First-principles data

compound, symmetry, system, expt., functional, remark, result
tetragonal SrCaSF2, I4mm, "(1,1) superlattice", -, r2SCAN+D4, doubtful, directional harmonic mean hole mass ⟨1/m_h*⟩⁻¹ 1.023 mₑ
tetragonal Sr2Ca2SbBiO, I4mm, "ε_[001] = +1%, uniaxial", -, r2SCAN, doubtful, average ε_∞ 7.805; long-wavelength refractive index n_∞ averaged over polarisation directions 2.794
tetragonal CoNiAg, I4mm, -, -, BEEF-vdW, -, formation enthalpy 0.24 eV/atom
orthorhombic Nb2PtAl3, Cmmm, biaxially strained by -1% in the (001) plane, -, PET-OMAD-S (machine-learned potential), -, average volume per atom 15.5 Å3/atom
orthorhombic NbAu2, Immm, -, NbAu2 (P6/mmm): volume = 16.89 Å³/atom (diffraction), r2SCAN, -, average volume per atom 17.2 Å3/atom
CsSr2O6I, R3, -, -, HSE06+BSE, -, E_b^exc of the direct-exciton ground state 1.723 eV
orthorhombic ordered CoAlSi0.5Ge0.5, Imma, -, -, rev-vdW-DF2, -, net magnetic moment μ 0.13 μB per atom
rhombohedral Sr2Au3Ge, R-3m, -, -, vdW-DF-cx, without LO-TO splitting, highest optical phonon frequency at Γ 168 cm-1
cubic Ni4Mg3In5, P-43m, -, -, PBEsol+DMFT, -, largest long-lived d-shell local moment in the paramagnetic state 0.040 μB; maximum short-time (τ = 0) d-shell moment 0.912 μB; effective mass enhancement 1.133
monoclinic ordered CaHf0.5Zr0.5As2, P2/m, in the Ca2HfZrP4 lattice, -, PBEsol, -, lowest zone-center optical phonon frequency (negative if imaginary) 89.79 cm-1
rhombohedral BaB2HfO6, R-3, "ε_[11-20] = +1%, uniaxial", -, PBEsol, -, calculated E_g 4.74 eV
tetragonal Ge13C, I-4m2, biaxially strained by +2% in the (001) plane, -, GFN1-xTB (tight binding), -, average volume per atom 22.9 Å3/atom
InGaSb2, Cm, -, -, PBEsol, -, "arithmetic mean of the Voigt and Reuss shear moduli 24.44 GPa; Young's modulus E in the Hill approximation 62.35 GPa; highest zone-center phonon frequency of the computed cell 212.7 cm-1; ν_H 0.275; hardness (Vickers, empirical estimate) 3.691 GPa; longitudinal sound velocity v_l (polycrystalline) 3.736 km s⁻¹"
Li2Cu, P4/mmm, on the lattice of Ag2Cu, -, r2SCAN, -, density of states N(E) averaged over approximately E_F ± 0.2 eV 0.359 states/eV per atom; Drude plasma energy ħω_p averaged over directions 6.654 eV; Drude ħω_p (ab-plane component) 7.114 eV; c-axis unscreened plasma energy 5.622 eV; mean ρ_0 × λ over crystal directions 10.14 10⁻¹⁶ Ω m²; in-plane ρ_0 × λ (⊥ c) 8.960 10⁻¹⁶ Ω m²
tetragonal ordered SrZr0.5Ti0.5N2, P4mm, in the Ba2ZrTiN4 lattice, -, r2SCAN+SOC, -, calculated min. direct gap 1.286 eV
Li2O, P42/mnm, -, Li2O (Fm-3m): volume = 8.18 Å³/atom (diffraction), r2SCAN-L, -, average volume per atom 9.2 Å3/atom